{"compound": "Cs2NaLaCl6", "space_group": "P4/mmm", "system": "at 8 GPa", "method": "PBEsol", "me* [m₀]": 1.01}
{"compound": "HfZr2MoO8", "space_group": "P-4m2", "method": "PBE", "lattice parameter along the a axis [angstrom]": 3.582, "c lattice constant [angstrom]": 10.28, "crystallographic density Dx [g/cm^3]": 7.364, "average nearest-neighbor distance [angstrom]": 2.095}
{"compound": "ordered Cd0.75Zn0.25S0.75Se0.25", "space_group": "Pm", "system": "+2.25% uniaxial strain along [010]", "method": "HSE06", "calculated lowest direct band-gap energy E_dir [eV]": 2.209}
{"compound": "FeB-type TiSi", "space_group": "Pnma", "system": "-1.2% uniaxial strain along [100]", "method": "LDA", "lattice parameter along the a axis [angstrom]": 6.333, "b-axis length [angstrom]": 3.612, "c lattice constant [angstrom]": 4.941, "crystallographic density Dx [g/cm^3]": 4.463, "average nearest-neighbor distance [angstrom]": 2.454, "shortest Ti nearest-neighbour distance [angstrom]": 2.527, "lab value": "TiSi (Pnma): a = 6.55, b = 3.64, c = 4.99 Å (published cell of synthetic TiSi, on the paper's own axes); unstrained TiSi (orthorhombic, Pnma): density = 4.34 g/cm³ (printed as specific gravity)"}
{"compound": "Hf2MnGa2Si", "space_group": "Pbcm", "method": "PBE", "maximum local spin moment [Bohr magnetons]": 3.160}
{"compound": "ordered W0.5Mo0.5S2", "system": "nanosheet, +2% uniaxial strain in its plane, at right angles to a shortest lattice vector", "method": "PBEsol", "remark": "without LO-TO splitting", "highest optical phonon frequency at Γ [cm-1]": 456}
{"compound": "TiBr3", "system": "nanosheet", "method": "r²SCAN", "maximum local spin moment [Bohr magnetons]": 0.870}
{"compound": "Ba2TiPbO6", "space_group": "Fm-3m", "method": "PBE", "volume [Å³ per atom]": 14.6}
{"compound": "wurtzite ZnO", "space_group": "P63mc", "method": "PBEsol", "remark": "without LO-TO splitting", "highest optical phonon frequency at Γ [cm-1]": 530, "lab value": "highest zone-centre phonon = 551.7 cm⁻¹ (single crystal, 10 K, inelastic neutron scattering)"}
{"compound": "ordered ZnS0.5Se0.25Te0.25", "space_group": "Pmm2", "system": "-3% biaxial strain in the (010) plane, other dimensions held", "method": "PBEsol", "average nearest-neighbor distance [angstrom]": 2.352, "shortest Se nearest-neighbour distance [angstrom]": 2.388, "longest Se bond length in the first coordination shell [angstrom]": 2.400}
{"compound": "AuAg2Sn", "space_group": "P-6m2", "method": "PBEsol", "K0 [GPa]": 98}
{"compound": "Pt6ZnAl", "space_group": "P4/mmm", "method": "PBE", "crystallographic density Dx [g/cm^3]": 17.37, "average nearest-neighbor distance [angstrom]": 2.762, "lattice parameter along the a axis [angstrom]": 5.557, "c lattice constant [angstrom]": 3.909, "average distance from the Al site to its 12 nearest neighbors [angstrom]": 2.766}
{"compound": "CdZn5O6", "space_group": "Cm", "system": "+2% uniaxial strain along [100]", "method": "PBE", "me* [m₀]": 0.09}
{"compound": "In5GaSe6", "system": "nanosheet, +1.2% biaxial strain in its plane", "method": "PBE", "E_vac − E_VBM [eV]": 5.89}
{"compound": "NbWO4", "space_group": "Cmmm", "system": "+2% biaxial strain in the (001) plane", "method": "PBE", "volume [Å³ per atom]": 11.9}
{"compound": "Hg2O", "space_group": "Pn-3m", "system": "on the lattice of Ag2O", "method": "PBE+D3(BJ)", "calculated electronic band gap [eV]": 0.00}
{"compound": "trigonal Te", "method": "LDA", "volume [Å³ per atom]": 31.7, "lab value": "volume = 33.99 Å³/atom (diffraction)"}
{"compound": "CsAlF4", "space_group": "I-4m2", "method": "LDA", "polycrystalline shear modulus in the Voigt-Reuss-Hill approximation [GPa]": 12.42, "modulus of elasticity (Hill average) [GPa]": 33.09, "single-crystal elastic constant C11 [GPa]": 60.56, "single-crystal elastic constant C12 [GPa]": 8.52, "single-crystal elastic constant C13 [GPa]": 28.76}
{"compound": "berlinite (AlPO4)", "space_group": "P3121", "system": "-1.6% biaxial strain in the (0001) plane", "method": "CHGNet 0.3.0+D3(BJ) (machine-learned potential)", "ΔE vs. the undeformed cell [meV/atom]": 0.934, "average in-plane normal stress (+ tensile, − compressive) [GPa]": -0.845}
{"compound": "Mo2Co", "space_group": "I4/mcm", "system": "on the lattice of Ta2Co", "method": "PBEsol", "remark": "doubtful", "basal-plane Drude plasma energy ħω_p [eV]": 3.477}
{"compound": "Hg2Sb2Te5", "space_group": "P3m1", "system": "P3m1 order with 43% unlike pairs", "method": "LDA", "density of states N(E) averaged over approximately EF ± 0.4 eV [states/eV per atom]": 0.461}
{"compound": "3C-SiC", "space_group": "F-43m", "system": "at 6 GPa", "method": "PBEsol", "volume [Å³ per atom]": 10.2, "lab value": "SiC (F-43m) at ambient pressure: volume = 10.35 Å³/atom (diffraction)"}
{"compound": "NbN", "space_group": "I41md", "system": "-0.75% biaxial strain in the (001) plane", "method": "PBE", "calculated electronic band gap [eV]": 0.24, "lab value": "unstrained NbN (phase not stated): band gap = 0 eV (a metal, no gap)"}
{"compound": "MnTiCl6", "system": "nanosheet, -1.2% biaxial strain in its plane", "method": "PBEsol", "E_vac − E_VBM [eV]": 6.13}